[DFT (PBEsol)] Ti3Cu4 (No. 139), ε = +1.5% along [110], all other strain components zero: mean NN distance = 2.560 Å, shortest Ti–neighbor distance in the first coordination shell = 2.586 Å, longest Ti bond length in the first coordination shell = 3.120 Å
[DFT (PBEsol)] RhZn2Ga (No. 11): electronic density of states near the Fermi level (within about 0.2 eV) = 0.386 states/eV per atom
[HSE06+D3] C14H12N2O4 (No. 2), biaxial ε_∥ = -1.6%, (001) plane (remark: doubtful: the cell may not be fully relaxed): calculated bandgap energy = 4.22 eV
[r2SCAN meta-GGA] Rh3Ni3Cu (Cm), on the lattice of Co3Ni3Cu: calculated bandgap energy = 0.00 eV
[MACE-MPA-0 (machine-learned potential)] Fe2CoNi9 (P4/mmm): elastic tensor component C44 = 136.1 GPa, Voigt-Reuss-Hill Poisson ratio ν_VRH = 0.290, aggregate compressional wave velocity V_P = 6.364 km/s, v_t (polycrystal) = 3.463 km/s, Debye temperature derived from elastic moduli = 515.6 K
[DFT-LDA] CrHfF6 (No. 139), external pressure of 3 GPa: cell volume per atom = 15.8 Å^3/atom
[DFT (PBEsol)] Sc4AsSb2Bi (No. 10), external pressure of 0.5 GPa: cell volume per atom = 23.6 Å^3/atom
[DFT-LDA] HfO2 (Pmn21): average electron effective mass = 1.12 m_e
[r2SCAN meta-GGA] Ca2AgSbS4 (No. 74), Imma ordering, 46% unlike pairs: relative energy vs. P2/m ordering = -0.245 meV/atom
[DFT (PBEsol)] CrAsSe (No. 29), UUDD spin arrangement: mean NN distance = 2.473 Å
[RPA@r²SCAN] Hf2Ru (No. 139): enthalpy of formation = -0.46 eV per atom
[BLYP] KCN (R3m), at 5 GPa: average electron effective mass = 0.88 m_e
[HSE06 hybrid DFT] Sc4SbS2 (No. 63), biaxial ε_∥ = -1.5%, (001) plane: cell volume per atom = 19.9 Å^3/atom
[PET-MAD-S 1.6 (machine-learned potential)] ZrS (No. 129), biaxial ε_∥ = +3%, (110) plane: energy difference ΔE with respect to the unstrained lattice = 17.72 meV/atom, average in-plane stress (tensile positive) = 4.536 GPa
[SevenNet-l3i5+D3(BJ) (machine-learned potential)] GaSeBr7 (Pc), -1% uniaxial strain along [100]: cell volume per atom = 33.5 Å^3/atom; vs lab value: unstrained GaSeBr7 (Pc): volume = 33.69 Å³/atom (208 K, diffraction)
[DFT-LDA] CdBH5 (No. 15), biaxial ε_∥ = -0.5%, (001) plane: average electron effective mass = 0.55 m_e